Computed values

[HSE06 with spin–orbit coupling] Al0.875Ga0.125As0.875P0.125/GaAs1−xPx (x = 0.25) heterojunction (substrate: GaAs(001)): conduction band discontinuity ΔE_c (positive if higher in GaAs0.75P0.25) = 0.0287 eV, valence band discontinuity ΔE_v (positive if higher in Al0.875Ga0.125As0.875P0.125) = -0.486 eV, calculated band gap E_g of Al0.875Ga0.125As0.875P0.125 = 1.96 eV, calculated band gap E_g of GaAs0.75P0.25 = 1.51 eV
[r2SCAN+rVV10] SrZnF4(101)/rhombohedral Al2O3(01-12) interface: work of separation W_sep = 1.80 J m-2, shortest distance across the interface = 1.81 Å, interface dipole = -0.512 eV
[r2SCAN+rVV10] TiO2(101) [I4_1/amd]/Ag2O3(010) interface: work of separation W_sep = 1.90 J m-2, shortest distance across the interface = 2.00 Å, interface dipole = 0.598 eV
[r2SCAN+rVV10] I4/mmm In(101) on Pm-3m RbMnF3(111): shortest distance across the interface = 2.25 Å, interface dipole = -0.698 eV
[HSE06 with r2SCAN's spin-orbit shift] WSeTe/SnS vdW heterojunction: calculated band gap E_g of SnS = 2.13 eV, calculated band gap E_g of WSeTe = 1.49 eV
[r2SCAN+rVV10] Mg2Ga2Se5 bilayer: normal interface stiffness (K_nn) = 38.4 GPa/nm, shear-mode force constant per unit area = 10.4 GPa/nm, interlayer distance between facing atomic planes = 3.27 Å
[r2SCAN+rVV10 with HSE06 band edges] Im-3m Ta(110) on R3m BaTiO3(11-20) (remark: this method failed a lab check: a barrier's change between two metals on one substrate): n-type Schottky barrier = 0.245 eV, p-type Schottky barrier = 3.42 eV
[r2SCAN+rVV10] SrS(100)/Ba2SnO4(001) interface: work of separation W_sep = 1.11 J m-2, shortest distance across the interface = 2.65 Å, interface dipole = 1.68 eV
[r2SCAN+rVV10] InGaAs2(100) [zincblende (110)]/ScNbO4(110) interface, coincidence cell 2: work of separation W_sep = 0.577 J m-2, shortest distance across the interface = 1.88 Å, interface dipole = 0.861 eV
[r2SCAN+rVV10] Ti(10-10)/MgTe(10-10) interface: shortest distance across the interface = 2.67 Å, interface dipole = -0.0224 eV
[r2SCAN+rVV10] TaNi2(110)/LaRu2(100) interface: work of separation W_sep = 3.69 J m-2, shortest distance across the interface = 2.31 Å, work function of TaNi2 minus that of LaRu2 = 1.16 eV
[r2SCAN+rVV10 with HSE06 band edges] MoSTe/HfS2 vdW heterojunction (remark: unreliable, as it has next to no gap): conduction band discontinuity ΔE_c (positive if higher in MoSTe) = 1.16 eV
[r2SCAN+rVV10] RuO2(110)/Ru(10-10) interface, coincidence cell 3: work of separation W_sep = 2.85 J m-2, shortest distance across the interface = 1.82 Å, work function of RuO2 minus that of Ru = 0.609 eV
[r2SCAN+rVV10] ZrC(100)/Ru(0001) interface: work of separation W_sep = 3.28 J m-2, shortest distance across the interface = 2.15 Å, work function of ZrC minus that of Ru = -1.12 eV
[r2SCAN+rVV10 with HSE06 band edges] GaAs(110)/cubic SrZrO3(100), coincidence cell 3: valence band discontinuity ΔE_v (positive if higher in GaAs) = 2.53 eV, conduction band discontinuity ΔE_c (positive if higher in GaAs) = -1.01 eV
[r2SCAN] SrGa2O4 [P21/c]: mean atomic volume = 14 Å³ per atom; vs lab value: volume = 14.42 Å³/atom (diffraction)
[r2SCAN+rVV10] Gd2Ti2O7(100)/Ba3SiO5(001) interface: work of separation W_sep = 1.76 J m-2, shortest distance across the interface = 2.09 Å, interface dipole = 2.42 eV
[r2SCAN+rVV10] LuPd(110)/TlBr(110) interface: shortest distance across the interface = 2.87 Å, interface dipole = -0.240 eV
[r2SCAN+rVV10] Ag(111) coating on PbWO4(101) (scheelite structure): interfacial distance = 2.43 Å
[r2SCAN+rVV10] Lu2O3(110)/CsCl(110) interface: work of separation W_sep = 0.550 J m-2, shortest distance across the interface = 2.74 Å, interface dipole = 0.749 eV
[r2SCAN] Sc3Si5/GaAs(001) Schottky junction: interface energy per unit area = 0.331 J m-2
[r2SCAN+rVV10] LaFeO3(100)/Si(110) interface: work of separation W_sep = 1.99 J m-2, shortest distance across the interface = 1.72 Å, interface dipole = -1.33 eV
[r2SCAN+rVV10] Au(001) coating on BaF2(110) (fluorite structure): interfacial distance = 2.99 Å
[r2SCAN+rVV10 with HSE06 band edges] P42/mnm IrO2(100) on P-4m2 CdZnTe2(112) [zincblende (110)], fit 3 (remark: this method failed a lab check: a barrier's change between two metals on one substrate): n-type Schottky barrier = 1.13 eV, p-type Schottky barrier = 0.401 eV